DFT results

According to r²SCAN+rVV10, WMoSeSTe2 (P3m1) (1 + 1 superlattice) has an atomic volume of 22.2 Å³/atom.
At the MACE-MPA-0 (machine-learned potential) level, PtVNi (#129) ((1,1) superlattice) shows an atomic volume of 15.1 Å³/atom.
According to PBEsol, Al₂In₂ScYN₆ (#156) ((1,1) superlattice) has an atomic volume of 11.2 Å³/atom.
At the MACE-MPA-0 (machine-learned potential) level, yttrium scandate (#194) shows an atomic volume of 13.9 Å³/atom.
At the PBEsol level, WHfC (#156) shows an atomic volume of 13.8 Å³/atom.
At the PBE level, Cu₂Ni₂RhCo (#25) ((1,1) superlattice) shows an atomic volume of 11.9 Å³/atom.
According to PBE, SbAsFeGaO6 (R3) (1 + 1 superlattice) (remark: not the ground state) has an atomic volume of 13.5 Å³/atom.
According to PET-OMat-S (machine-learned potential), Heusler TiCo2Sn (Fm-3m) has an atomic volume of 14.1 Å³/atom. Experiment gives TiCo2Sn (Fm-3m) a volume of 13.91 Å³/atom (diffraction).
According to PBEsol, CrAlTa₂Ti₄C₄ (#164) ((2,2) superlattice) has an atomic volume of 12.5 Å³/atom.
According to PBE, Tc (Fm-3m) has an atomic volume of 14.5 Å³/atom. Experimentally, Tc (P63/mmc) has a volume of 14.30 Å³/atom (diffraction).
According to MEAM (force field), MnNi (#187) has an atomic volume of 11.7 Å³/atom. When MnNi (P4/mmm) is measured, the volume is 11.89 Å³/atom (diffraction).
At the MACE-MPA-0 (machine-learned potential) level, Hf₄CN (#119) shows an atomic volume of 15.9 Å³/atom.
At the PBEsol level, ordered AlSb₀.₅As₀.₅ (#115) ((3,3) superlattice) shows an atomic volume of 26.0 Å³/atom.
According to PBE, half-Heusler TiPtGe (F-43m) has an atomic volume of 17.9 Å³/atom.
According to PET-OMat-S (machine-learned potential), Ta₂Cs₂Se₃S₃ (#156) ((1,1) superlattice) has an atomic volume of 31.7 Å³/atom.
At the PBE level, Zr₂Hf₂CN₃ (#8) ((4,4) superlattice) shows an atomic volume of 12.2 Å³/atom.
At the r²SCAN+D3(BJ) level, ordered Rb₀.₅K₀.₅Cl (#123) ((1,1) superlattice) shows an atomic volume of 27.8 Å³/atom.
At the PET-OMat-S (machine-learned potential) level, IrPt (R-3m) (1 + 1 superlattice) shows an atomic volume of 15.0 Å³/atom.
According to PBE, HgInNaSr (#123) ((2,2) superlattice) has an atomic volume of 30.1 Å³/atom.
According to WC, ordered Mg₀.₅Cd₀.₅O (#115) has an atomic volume of 14.1 Å³/atom.
According to PBEsol, AlGaAsP (#115) ((4,4) superlattice) has an atomic volume of 21.5 Å³/atom.
At the SevenNet-0 (machine-learned potential) level, Nb₅TaC₆ (#189) shows an atomic volume of 11.4 Å³/atom.
At the PBEsol level, MoWGe2Si2 (Amm2) (1 + 1 superlattice) shows an atomic volume of 14.1 Å³/atom.
At the r2SCAN level, IrRu (#123) ((1,1) superlattice) shows an atomic volume of 13.9 Å³/atom.